Formula & Symmetry & Case & Functional & Remark & Result & experimental value \\
\hline
ZrPdSi & P-62m & - & MACE-MPA-0 (machine-learned potential) & - & Hill shear modulus 78.08 GPa; E_Hill 200.0 GPa; c11 223.9 GPa; c12 95.41 GPa; c13 124.8 GPa; c33 237.4 GPa & - \\
NbPt5 & P2/m & - & HSE06 & - & computed E_gap 0.0 eV & - \\
Pb2Al2KCs & P4mm & on the lattice of CsKIn2Pb2 & HSE06 & without LO-TO splitting & highest-frequency Γ mode without LO–TO splitting 224 cm⁻¹ & - \\
ZnHgMg2Te4 & Pmm2 & -0.8% biaxial strain in the (100) plane & r2SCAN & - & lowest Γ-point phonon frequency excluding acoustic modes (imaginary reported as negative) 25.37 cm⁻¹; average high-frequency dielectric constant 7.050; static refractive index n(0) averaged over directions 2.655 & - \\
Ni2Nb & P6/mmm & - & PBEsol & without LO-TO splitting & highest-frequency Γ mode without LO–TO splitting 279 cm⁻¹ & - \\
ZnGaAsS & R3m & +0.75% biaxial strain in the (0001) plane & vdW-DF-cx & - & computed minimum vertical band gap 1.100 eV & - \\
MgPb2SSe2 & Imm2 & +0.75% uniaxial strain along [100] & HSE06 & - & computed minimum vertical band gap 1.709 eV & - \\
Th4N4BrF3 & I4mm & - & r2SCAN & - & mass density 8.703 g/cm^3; ⟨dNN⟩ 2.406 Å; a-axis lattice constant 5.825 Å; c-axis lattice parameter 12.61 Å; average distance from the F site to its 18 nearest neighbors 3.434 Å & - \\
Sn2PbSiO8 & C2/m & on the lattice of Sn2GeSiO8 & DD-r2SCANH & - & computed minimum vertical band gap 4.262 eV & - \\
Zn2AuMg & I4/mmm & - & PBEsol & - & intrinsic resistivity at 300 K 7 μΩ·cm & - \\
SiGe & P3m1 & - & HSE06 & without LO-TO splitting & highest-frequency Γ mode without LO–TO splitting 422 cm⁻¹ & Si0.5Ge0.5 (diamond-type random alloy, Fd-3m): highest zone-centre phonon 490 cm⁻¹ (film, 300 K, Raman scattering) \\
CuRbCs4O2Se & P4/mmm & - & HSE06 & - & computed E_gap 2.0 eV & - \\
AuV4 & I4/m & on the lattice of Ta4Au & r2SCAN & - & computed E_gap 0.0 eV & - \\
NbTiC & Cm & - & SevenNet-0 (machine-learned potential) & - & volume 14 A^3/atom & - \\
MgCs2H4 & I4/mmm & +0.8% uniaxial strain along [100] & DD-RSH-CAM & - & computed minimum vertical band gap 5.428 eV & - \\
beta-Li3Sb & - & +3.6% shear strain between [110] and [001] & r2SCAN+D3(BJ) & - & E(ε) − E(0) 3.817 meV per atom; τ_shear 2.007 GPa & - \\
Ti2N & P-3m1 & +2.4% shear strain between [11-20] and [1-100] & MACE-MPA-0 (machine-learned potential) & - & E(ε) − E(0) 3.014 meV per atom; τ_shear 3.237 GPa & - \\
IrZrCa & P4/nmm & - & PET-OMat-S (machine-learned potential) & - & volume 25 A^3/atom & - \\
In3Ga2As4Sb & R3m & - & rSCAN & doubtful: it includes the strain energy of another functional's geometry & heat of formation -0.3 eV atom⁻¹ & - \\
Sr3SSe2 & Immm & - & r2SCAN & - & S-wave velocity of the polycrystalline material 2.739 km s⁻¹; Debye characteristic temperature from elastic data 291.1 K & - \\
Al2Rh3Fe & P4/mmm & - & HSE06 & without LO-TO splitting & highest-frequency Γ mode without LO–TO splitting 376 cm⁻¹ & - \\
AgRbC2 & P4/mmm & - & PBEsol & - & volume 26 A^3/atom & - \\
Sr2BeAs2 & Cmc21 & - & HSE06 & doubtful & computed minimum vertical band gap 1.020 eV & - \\
ZrTiO4 & C2 & -1.5% biaxial strain in the (001) plane & rigid-ion Morse (force field) & doubtful & volume 13 A^3/atom & - \\
Cu2HgGeS2Se2 & C2 & - & r2SCAN & doubtful: the gap is so narrow that the bands may be crossed or inverted & computed minimum vertical band gap 0.060 eV & - \\
chalcopyrite AlCuS2 & I-42d & +3% uniaxial strain along [001] & HSE06 & - & computed minimum vertical band gap 3.146 eV & unstrained AlCuS2 (chalcopyrite, I-42d): band gap 3.5 eV \\
full-Heusler AlFe2Ta & Fm-3m & - & GLLB-SC & - & computed minimum vertical band gap 0.822 eV & - \\
Zn2MgO3 & I4/mmm & at 1.5 GPa & PBEsol & - & volume 10 A^3/atom & - \\
LuY3Ag2 & P4/mmm & - & AM05 & - & heat of formation -0.2 eV atom⁻¹ & - \\
MgGeO3 & P21/m & - & LDA & - & CBM effective mass 0.38 m_0 & - \\
Zn4AuCu3 & P4/mmm & on the lattice of Pt3AuZn4 & HISS+SOC & - & average DOS within approximately ±0.2 eV of the Fermi level 0.234 states/eV per atom & - \\
PbZnCs2Cl6 & Fm-3m & - & PBEsol & - & computed minimum vertical band gap 3.212 eV & - \\